## Gd₃As₂Bi (P3̄m1)
PBEsol+U+SOC results
net spin moment: 3.50 μ_B/atom

## cubic boron arsenide, strained +5.4% in shear between [110] and [001]
PBEsol results
computed bandgap energy: 0.70 eV
expt.: unstrained BAs (cubic (zinc blende), F-43m): band gap = 1.82 eV (single crystal, 300 K, UV-visible absorption)

## AuMgBi (F-43m), at 3 GPa
HSE06 results
remark: without LO-TO splitting
ω_max(Γ): 183 1/cm

## molybdenum mononitride (P6₃/mmc), +1.2% biaxial strain parallel to (112̄0)
r2SCAN results
lowest zone-center optical phonon frequency (negative if imaginary): 104.6 1/cm

## L1₂-ordered Pt₃Ag
PET-OMat-S (machine-learned potential) results
enthalpy of formation: 0.02 eV atom⁻¹

## InAl₄Sb₅ (indium aluminum antimonide) (I4̄m2), -2.4% biaxial strain parallel to (001)
optB86b-vdW results
computed bandgap energy: 0.93 eV

## MgHgS₂ (magnesium mercury sulfide) (R3̄m)
PBEsol results
V/N: 23.9 Å^3/atom

## Al₃NPAs (Imm2), under uniaxial strain of +0.5% in the [010] direction
PET-OMat-S (machine-learned potential) results
direction-averaged lattice contribution to the thermal conductivity at room temperature: 20.98 W/(m K)
directionally averaged lattice thermal conductivity at room temperature without isotope scattering: 20.98 W/(m K)